First-principles data

* BiNaS2 (R-3m), -1.6% equibiaxial strain in (0001): PW91 CBM effective mass 0.25 m_0
* Nb2Cr2Mg2O9 (C2): r²SCAN max. atomic spin moment m_s 3.590 μ_B
* Sn2CGe (P-4m2): PBE bulk modulus B 69 GPa
* Hf2ZrS6, atomically thin sheet: vdW-DF-cx (remark: doubtful) CBM effective mass 0.43 m_0
* InLiPI (R3m), under 0.5 GPa: PBE+D3(BJ) calculated direct band gap 1.032 eV
* MoNbSe2Te2, atomically thin sheet, biaxial in-plane strain ε = +3%: PBE density of electronic states g(E) within roughly 0.2 eV on either side of the Fermi level 0.585 states/eV per atom, energy relative to the unstrained structure 17.50 meV/atom, avg. in-plane σ_2D (tension > 0) 2.273 N/m
* orthorhombic HfPbO3 (Pbam), uniaxial strain ∥ [010]: +1%, transverse dimensions constant: PBE (remark: doubtful) hole effective mass (harmonic mean over directions) 0.718 m_0
* BN (Fmm2), at 4 GPa: HSE06 calculated direct band gap 5.900 eV; vs experimental value: BN (hexagonal (layered), P63/mmc): smallest direct gap 6.42 eV (film, 300 K, photocurrent excitation spectroscopy)
* InAgOS (P3m1): LDA (remark: doubtful) average Fermi velocity 2.911 10⁵ m/s
* TiCoO2Br2, atomically thin sheet, uniaxial strain of -1% in the sheet plane, transverse to the shortest primitive vector: PBEsol cell length a 3.412 Å, unit-cell edge length b 3.728 Å, average nearest-neighbour interatomic distance 2.125 Å, thickness t measured between outermost atomic centres 5.425 Å, min. Br–1NN distance 2.375 Å, longest Br–neighbour distance in the first coordination sphere 2.600 Å
* TaNbC2 (P3m1): LAK calculated electronic band gap 0.00 eV
* Cr3VO6 (R3): r²SCAN max. atomic spin moment m_s 2.870 μ_B
* α-SnCsI3 (Pm-3m): SevenNet-0+D3(BJ) (machine-learned potential) volume 46.7 Å³ per atom; vs experimental value: SnCsI3 (Pnma): volume 43.59 Å³/atom (300 K, diffraction)
* SnSiCS, atomically thin sheet: HSE06 (remark: doubtful) EA 3.30 eV
* BNO4 (I-4): rSCAN volume 8.0 Å³ per atom
* ZnBaOS (Cmcm), under uniaxial strain of -3% in the [100] direction: HSE06 calculated direct band gap 3.808 eV
* ZnSe (P6222): PET-OMAD-S (machine-learned potential) (remark: without LO-TO splitting) highest-frequency Γ mode without LO–TO splitting 236 1/cm; vs experimental value: ZnSe (zinc blende, F-43m): highest zone-centre phonon 205 cm⁻¹ (powder, 300 K, Raman scattering)
* SnNbS4, atomically thin sheet: PBEsol WF 6.08 eV
* Hg4ICl7 (Pm): LDA (remark: doubtful) volume 25.8 Å³ per atom
* MgEu2B2O6 (R-3m): PBE+U max. atomic spin moment m_s 6.740 μ_B
* GaIn2PAs2 (Cm), under uniaxial strain of +0.5% in the [001] direction: PBEsol volume 25.4 Å³ per atom
* MoHfCN (Pm): PBE density of electronic states g(E) within roughly 0.4 eV on either side of the Fermi level 0.350 states/eV per atom
* NiAs-type CrSb (P63/mmc): PBEsol volume 19.3 Å³ per atom; vs experimental value: volume 19.88 Å³/atom (diffraction)
* Li2GeMoO6 (R-3): LDA volume 9.3 Å³ per atom
* SbVP2Cl2 (P-6m2): PBE+D3(BJ) volume 21.7 Å³ per atom
* SnHfSe4 (Cmmm): PET-OMat-S (machine-learned potential) volume 27.5 Å³ per atom
* CuBiSeO (P4/nmm), (110)-plane biaxial strain: -3%, cell clamped out of plane: vdW-DF (remark: without LO-TO splitting) highest-frequency Γ mode without LO–TO splitting 447 1/cm
* NbReSe2Te2 (P3m1): PBE+D3(BJ) volume 22.3 Å³ per atom
* HfZrMo2O8 (C222): MACE-MPA-0 (machine-learned potential) (remark: without LO-TO splitting) highest-frequency Γ mode without LO–TO splitting 711 1/cm
* Ge7Si (C2/m), +1% equibiaxial strain in (001): HSE06@PBE calculated electronic band gap 0.65 eV
* rutile TiO2 (P42/mnm), +1.8% shear deformation between [110] and [001]: vdW-DF (remark: without LO-TO splitting) highest-frequency Γ mode without LO–TO splitting 763 1/cm; vs experimental value: unstrained TiO2 (rutile, P42/mnm): highest zone-centre phonon 826 cm⁻¹ (Raman-active B2g mode)
* B2S2Te (I41md), under uniaxial strain of -3.6% in the [110] direction: GW (G₀W₀@PBE) calculated direct band gap 2.506 eV